CdZn4Se5 (Cm), neutral Cd-on-Zn antisite (site 2 of 4), 30-atom cell; HSE06@PBE; calculated largest spacing between adjacent energy levels near the Fermi level 1.847 eV; calculated HOMO-LUMO energy gap ΔEHL 1.847 eV [measured: Cd0.2Zn0.8Se (alloy, zincblende, F-43m): band gap 2.37 eV (film, 300 K, spectroscopic ellipsometry)]
Mg2PCl (P-6m2), oxygen replacing chlorine (O_Cl), 1 in 8; DFT-HSE06; calculated largest spacing between adjacent energy levels near the Fermi level 2.171 eV; calculated HOMO-LUMO energy gap ΔEHL 0.000 eV
GaAlAs2 (Pmn21), sulfur replacing arsenic (S_As) (next to 3 Al and 1 Ga), 1 in 16; DFT-PBE; calculated largest spacing between adjacent energy levels near the Fermi level 0.817 eV; calculated HOMO-LUMO energy gap ΔEHL 0.000 eV
Ga2Al3AsSb4 (Cm); HSE06@PBE; calculated largest spacing between adjacent energy levels near the Fermi level 0.861 eV; calculated HOMO-LUMO energy gap ΔEHL 0.861 eV
Cd4Te3Se (P-43m); vdW-DF-C09; calculated largest spacing between adjacent energy levels near the Fermi level 0.617 eV; calculated HOMO-LUMO energy gap ΔEHL 0.617 eV
Lu2CdS4 (I41/amd), silver replacing cadmium (Ag_Cd), 1 in 4; DFT-PBE; calculated largest spacing between adjacent energy levels near the Fermi level 1.221 eV; calculated HOMO-LUMO energy gap ΔEHL 0.000 eV [measured: undoped Lu2CdS4 (Fd-3m): band gap 2.5 eV (powder, 300 K, optical)]
SnGeO4 (Cmmm), neutral Sn-on-Ge antisite, 24-atom cell; DFT (LDA); calculated largest spacing between adjacent energy levels near the Fermi level 1.025 eV; calculated HOMO-LUMO energy gap ΔEHL 1.025 eV
MgCdSSe (P3m1), antimony replacing magnesium (Sb_Mg), 1 in 9; DFT-r2SCAN (remark: doubtful: the moment doesn't fit the electron count, so bands are partly filled on this k-mesh); calculated largest spacing between adjacent energy levels near the Fermi level 1.371 eV; calculated HOMO-LUMO energy gap ΔEHL 0.000 eV
WMo3S6Se2 (Pmm2); r2SCAN+D3(BJ); calculated largest spacing between adjacent energy levels near the Fermi level 0.969 eV; calculated HOMO-LUMO energy gap ΔEHL 0.969 eV
MgZnSi2O6 (R3), vanadium replacing silicon (site 1 of 2), 25% V; HSE03 (remark: doubtful); calculated largest spacing between adjacent energy levels near the Fermi level 2.690 eV
Ge (P43212), Sb substituting for Ge (site 1 of 2), 1 in 24; GFN1-xTB (tight binding); calculated largest spacing between adjacent energy levels near the Fermi level 0.354 eV; calculated HOMO-LUMO energy gap ΔEHL 0.000 eV
LiCu3I4 (P-43m), tellurium replacing iodine (Te_I), 1 in 16; DFT-PBEsol; calculated largest spacing between adjacent energy levels near the Fermi level 1.566 eV; calculated HOMO-LUMO energy gap ΔEHL 0.000 eV
cristobalite-type boron phosphate (I-4); PBEsol+D3; calculated largest spacing between adjacent energy levels near the Fermi level 7.749 eV; calculated HOMO-LUMO energy gap ΔEHL 7.749 eV
BaTiO3 (Amm2), neutral O interstitial, under +2.4% of biaxial strain in the (001) plane, 30-atom cell; DFT-HSE06; calculated largest spacing between adjacent energy levels near the Fermi level 3.476 eV; calculated HOMO-LUMO energy gap ΔEHL 3.476 eV [measured: undoped BaTiO3 (tetragonal perovskite): band gap 3.2 eV (approximate value)]
GaAl2P3 (P3m1), cadmium replacing gallium (Cd_Ga), 1 in 4; DFT (LDA); calculated largest spacing between adjacent energy levels near the Fermi level 1.145 eV; calculated HOMO-LUMO energy gap ΔEHL 0.000 eV
Pb3ZrTi2O9 (Cm), chlorine replacing oxygen (Cl_O) (site 3 of 6), 1 in 18; DFT-HSE06; calculated largest spacing between adjacent energy levels near the Fermi level 2.951 eV; calculated HOMO-LUMO energy gap ΔEHL 0.000 eV; total magnetic moment per cell 1 Bohr magnetons; largest atomic spin magnetic moment 0.272 Bohr magnetons
In3GaS6 (R3), neutral missing sulfur atom (v_S) (site 1 of 2), 30-atom cell; DFT (LDA); calculated largest spacing between adjacent energy levels near the Fermi level 0.688 eV; calculated HOMO-LUMO energy gap ΔEHL 0.688 eV
Cd3HgTe4 (R3m); r2SCAN+D3(BJ); calculated largest spacing between adjacent energy levels near the Fermi level 0.562 eV; calculated HOMO-LUMO energy gap ΔEHL 0.562 eV [measured: Cd0.75Hg0.25Te (alloy, F-43m): optical gap 1.15 eV (film, electrodeposited as x = 0.72, annealed at 300 C with Hg loss, optical absorption)]
MoSeTe (P-6m2), arsenic replacing selenium (As_Se), 1 in 8; rVV10; calculated largest spacing between adjacent energy levels near the Fermi level 0.206 eV; calculated HOMO-LUMO energy gap ΔEHL 0.000 eV
3R-CuRhO2, neutral rhodium interstitial (Rh_i), 28-atom cell; DFT-PBEsol; calculated largest spacing between adjacent energy levels near the Fermi level 0.238 eV; calculated HOMO-LUMO energy gap ΔEHL 0.000 eV [measured: undoped CuRhO2 (3-layer polytype, R-3m): band gap 1.9 eV (powder, absorption edge in diffuse reflectance)]
Li2GeTeO6 (R3); DFT-PBEsol; calculated largest spacing between adjacent energy levels near the Fermi level 1.670 eV; calculated HOMO-LUMO energy gap ΔEHL 1.670 eV [measured: band gap 4.65 eV (powder, diffuse reflectance)]
TiPBr (P3m1), neutral antisite titanium on the phosphorus sublattice (Ti_P), 27-atom cell; DFT (LDA); calculated largest spacing between adjacent energy levels near the Fermi level 0.364 eV; calculated HOMO-LUMO energy gap ΔEHL 0.000 eV
antifluorite potassium monoxide; HSE06@PBE; calculated largest spacing between adjacent energy levels near the Fermi level 3.324 eV; calculated HOMO-LUMO energy gap ΔEHL 3.324 eV
AlBAs2 (I212121), neutral missing arsenic atom (v_As) (site 3 of 3), 32-atom cell; HSEsol; calculated largest spacing between adjacent energy levels near the Fermi level 0.752 eV; calculated HOMO-LUMO energy gap ΔEHL 0.000 eV; total magnetic moment per cell 1 Bohr magnetons; largest atomic spin magnetic moment 0.156 Bohr magnetons
GeSiO4 (Cmmm); DFT-HSE06; calculated largest spacing between adjacent energy levels near the Fermi level 4.706 eV; calculated HOMO-LUMO energy gap ΔEHL 4.706 eV
delafossite copper(I) aluminate (R-3m); DFT-r2SCAN; calculated largest spacing between adjacent energy levels near the Fermi level 2.245 eV; calculated HOMO-LUMO energy gap ΔEHL 2.245 eV
Zr2SnSiO8 (I-4m2), gallium replacing silicon (Ga_Si), 1 in 4; DFT-PBE; calculated largest spacing between adjacent energy levels near the Fermi level 3.267 eV; calculated HOMO-LUMO energy gap ΔEHL 0.000 eV
Li2MnF4 (Cmmm), neutral antisite manganese on the lithium sublattice (Mn_Li), 28-atom cell; DFT-PBEsol; calculated largest spacing between adjacent energy levels near the Fermi level 0.789 eV; calculated HOMO-LUMO energy gap ΔEHL 0.731 eV
Al2SeS (P-6m2); HSEsol; calculated largest spacing between adjacent energy levels near the Fermi level 1.942 eV; calculated HOMO-LUMO energy gap ΔEHL 1.942 eV
SnSiO4 (Cmmm), neutral antisite tin on the silicon sublattice (Sn_Si), 24-atom cell; DFT-PBE; calculated largest spacing between adjacent energy levels near the Fermi level 2.027 eV; calculated HOMO-LUMO energy gap ΔEHL 2.027 eV
Mg4ZnO5 (R-3m), Cd substituting for Mg (site 2 of 2), 1 in 16; DFT-HSE06; calculated largest spacing between adjacent energy levels near the Fermi level 4.383 eV; calculated HOMO-LUMO energy gap ΔEHL 4.383 eV
antifluorite lithium sulphide, neutral missing sulfur atom (v_S), 48-atom cell; DFT-PBEsol; calculated largest spacing between adjacent energy levels near the Fermi level 1.869 eV; calculated HOMO-LUMO energy gap ΔEHL 1.186 eV